Computed values

With r²SCAN with the gap of HSE06, with independent particles, we obtain for GeSe$_2$ [Fdd2] an Im(ñ) of the film at 633 nm of 0.00 and a film RI at 633 nm of 2.76. Calculations on the (11-20) surface of Li3YIn4 [R-3m] with r²SCAN+rVV10 yield a surface energy γ of 0.9 J/m2. With the study of doping limits (r²SCAN+rVV10, against HSE06's band edges), we obtain for orthorhombic GeS a p-type doping limit above the VBM of -0.28 eV and an n-type pinning energy below the CBM of 0.64 eV. With r2SCAN, we obtain for the (110) surface of VCr8 [I4/mmm] a surface energy γ of 2.8 J/m2. With r²SCAN+U, we obtain for HfVO$_4$ [C2/m] (remark: the magnetic order is undecided) a net magnetization of 0.2 μB per atom. With r²SCAN+U, we obtain for the (011) surface of Mn2CrSbO6 [P21/c] a surface energy γ of 1.2 J/m2. Calculations on YNiSi$_3$ [Cmmm] with r2SCAN yield an average volume per atom of 16 Å³/atom. Experimentally, YNiSi3 (Amm2) has a volume of 16.59 Å³/atom (diffraction). With r²SCAN+U, we obtain for Y$_5$V$_2$O$_{12}$ [P$\bar{1}$] a maximum magnetic moment on an individual atom of 0.40 μB, a saturation magnetic polarisation J$_s$ of 0.00 T and a magnetic energy difference ΔE = E$_{other}$ − E$_{FM}$ (lowest-energy other order) of -4 meV per magnetic atom. With r2SCAN, we obtain for ScZrTi$_2$As$_2$ [I4mm] a principal plasma energy ratio ħω_p,mid/ħω_p,max of 0.98, a flat-surface absorptance averaged over the solar spectrum of 46 %, a light transmittance τ$_v$ of a layer of thickness 200 nm under daylight illumination of 0.00 %, a −ε$_1$/ε$_2$ at 555 nm of 0.00, a power reflection coefficient at 555 nm of 50 % and a reflectance difference between polarizations at 555 nm of 4 points. Calculations on Ag$_3$Zn$_2$SbO$_6$ [R$\bar{3}$c] with r2SCAN yield an average volume per atom of 13 Å³/atom. With HSE06, we obtain for Gd$_3$InO$_6$ [R$\bar{3}$] a calculated minimum direct band gap of 5.21 eV and a calculated E$_g$ (with SOC) of 4.97 eV. Calculations on Mg$_3$VO$_4$ [P2/c] with r²SCAN+U yield a ΔH$_f$ of -2.8 eV per atom. Calculations on LiAlTe2 [I-42d] with Boltzmann equation in r²SCAN yield a relative coherence contribution to the lattice thermal conductivity at 300 K (BTE, r2SCAN) of 1.29 %, a r2SCAN anisotropy ratio (max/min) of the lattice thermal conductivity κ$_L$ at 300 K of 1.34, a lattice thermal conductivity along the least conductive direction at 300 K (r2SCAN) of 6.45 W/mK, a mean fractional phonon linewidth ⟨Γ/ω⟩ at T = 300 K from r²SCAN of 1.1 % and an orientation-averaged phonon thermal conductivity at 300 K from r²SCAN Boltzmann transport calculations of 7.18 W/mK. Calculations on Ca$_2$ZnN$_2$ [I4/mmm] (start: r²SCAN) with G₀W₀@r²SCAN yield a smallest direct quasiparticle gap from G0W0 on top of r2SCAN of 2.30 eV and an offset of the smallest direct gap above the band gap in G0W0 starting from r2SCAN of 0.40 eV. Experiment gives it a smallest direct gap of 1.9 eV (crystalline Ca2ZnN2, powder). Calculations on lacunar spinel GaTi$_4$S$_8$ with r2SCAN yield a theoretical density of 3.44 g cm⁻³, a decomposition energy (negative if stable) of -8 meV per atom, a cohesive energy of the solid of 4.94 eV per atom and a density of states at the Fermi level of 0.20 per eV per atom. Calculations on Sr$_2$Cu$_2$ThSe$_5$ [C2/m] with r²SCAN+rVV10 yield an average volume per atom of 25 Å³/atom. With r²SCAN+rVV10 with the gap of HSE06, with independent particles, we obtain for Hg2CdSeS2 [Cmc21] (gap: HSE06, wavelength: 2000, height: 310) a maximum refractive index over all polarization directions at a wavelength of 2000 nm of 2.88. Calculations on the (332) surface of Ge3Sb4O12 [I-43d] with r2SCAN (remark: perhaps lowered by a distortion) yield a surface energy γ of 0.9 J/m2. Calculations on WNi4 [I4/m] with r2SCAN yield a principal plasma energy ratio ħω_p,mid/ħω_p,max of 0.76, a flat-surface absorptance averaged over the solar spectrum of 38 %, a light transmittance τ$_v$ of a layer of thickness 200 nm under daylight illumination of 0.00 %, a −ε$_1$/ε$_2$ at 555 nm of 0.00, a power reflection coefficient at 555 nm of 62 % and a reflectance difference between polarizations at 555 nm of 3 points. Calculations on YAlGeO5 [Pbam] with r2SCAN yield an aa component of the lattice thermal conductivity tensor at 300 K (BTE with r2SCAN force constants) of 9.27 W/mK, a lattice thermal conductivity along the b axis at 300 K (BTE, r2SCAN) of 11.20 W/mK, a r2SCAN BTE lattice thermal conductivity along c at 300 K of 12.22 W/mK, a phonon mean-free-path at a normalised accumulated thermal conductivity of 0.5 at 300 K (Peierls–Boltzmann equation, r²SCAN) of 68.5 nm, a lattice contribution to the thermal conductivity at 300 K (directional average, single isotope per element, r2SCAN + BTE) of 11.03 W/mK and a τ$_{4ph}$⁻¹/τ$_{tot}$⁻¹ for heat-carrying modes (r2SCAN-BTE, T = 300 K) of 2.8 %. With HSE06, we obtain for tetragonal perovskite SrSnO$_3$ a calculated E$_g$ of 3.5 eV. Experimentally, SrSnO3 (Pnma) has an optical gap of 3.88 eV (298 K, direct allowed transition, undoped, UV-visible absorption). Calculations on Cs2SnBr6 [Fm-3m] with r²SCAN's bands fitted to HSE06's (with spin-orbit coupling) yield a HSE06+SOC band gap of the bands used of 2.60 eV. Calculations on RuAl$_2$ [I4/mmm] with r2SCAN yield a theoretical density of 6.26 g cm⁻³, a decomposition energy (negative if stable) of 20 meV per atom, a cohesive energy of the solid of 5.24 eV per atom and a density of states at the Fermi level of 0.04 per eV per atom. Experiment gives RuAl2 (Fddd) a density of 6.206 g/cm³ (X-ray). Calculations on Tl$_2$MgSnTe$_4$ [I$\bar{4}$2m] with HSE06 yield a calculated minimum direct band gap of 0.98 eV. Calculations on the (11-1) surface of Y2O2(O2) [C2/m] with r²SCAN+rVV10 yield a surface energy γ of 1.2 J/m2. Calculations on LuTaO4 [P2/c] with r2SCAN yield a calculated E$_P$ at the smallest direct gap of 0.48 eV. Calculations on MgHgTe2 [I-42d] (temperature: 300, mass of: Mg, mass: 200.6) with Boltzmann equation in r²SCAN+rVV10, with Mg's mass set to 200.6 yield an orientation-averaged phonon thermal conductivity at 300 K from the Boltzmann transport equation using r²SCAN and a modified mass for one element of 0.93 W/mK, a maximum directional κ$_L$ at 300 K from the r2SCAN phonon Boltzmann transport equation with one element's mass modified of 0.96 W/mK, a r2SCAN BTE phonon thermal conductivity κ$_{ph}$ in the direction of poorest heat conduction at 300 K, with one element assigned a different mass of 0.91 W/mK, a lattice thermal conductivity anisotropy κ$_{max}$/κ$_{min}$ at 300 K with one element's mass changed (BTE, r2SCAN) of 1.06, a κ$_{lat}$ (avg., isotopically pure, 300 K, r2SCAN-BTE, mass of one element modified) of 0.93 W/mK and an average frequency-normalised phonon broadening at 300 K from Boltzmann transport in r2SCAN with a modified mass for one element of 3.50 %. With r2SCAN, we obtain for MgTi$_4$N$_5$ [Immm] a shear elastic modulus of 201 GPa and a tensile modulus of 483 GPa. Calculations on Hf$_2$Pt [I4/mmm] with r2SCAN yield a theoretical density of 15.89 g cm⁻³, a decomposition energy (negative if stable) of 44 meV per atom, a cohesive energy of the solid of 6.94 eV per atom and a density of states at the Fermi level of 0.47 per eV per atom. With HSE06, we obtain for ZrSi2O6 [C2/c] (temperature: 300) a largest principal value of the lattice thermal conductivity tensor at 300 K (HSE06, phonon BTE) of 3.47 W/mK, an average isotopically pure lattice thermal conductivity at 300 K (BTE, HSE06) of 3.34 W/mK, a τ$_{4ph}$⁻¹/τ$_{tot}$⁻¹ for heat-carrying phonons at T = 300 K (HSE06, Boltzmann equation) of 21.0 %, a phonon mean free path at 50% cumulative lattice thermal conductivity at 300 K (BTE, HSE06) of 37.5 nm, a lattice thermal conductivity along the a axis at 300 K from the Boltzmann transport equation with HSE06 of 3.18 W/mK and a lattice thermal conductivity κ$_b$ at 300 K from HSE06 BTE calculations of 3.47 W/mK. Calculations on P$_4$O$_7$S [P$\bar{1}$] with at 0 K, the Pockels tensor yield a maximum r$_{ij}$^S of 0.00 pm/V, a n³r^S/ε in the optimum orientation (ε ∥ applied field) of 0.00 pm/V and a maximum clamped electro-optic figure of merit n³r of 0.00 pm/V. With r2SCAN, we obtain for CrP$_2$O$_7$ [P2$_1$] a phonon mean-free-path at a normalised accumulated thermal conductivity of 0.5 at 300 K (Peierls–Boltzmann equation, r²SCAN) of 19.8 nm, a τ$_{4ph}$⁻¹/τ$_{tot}$⁻¹ for heat-carrying modes (r2SCAN-BTE, T = 300 K) of 18.9 % and a lattice thermal conductivity enhancement on isotopic purification at 300 K (r2SCAN) of 0.1 %.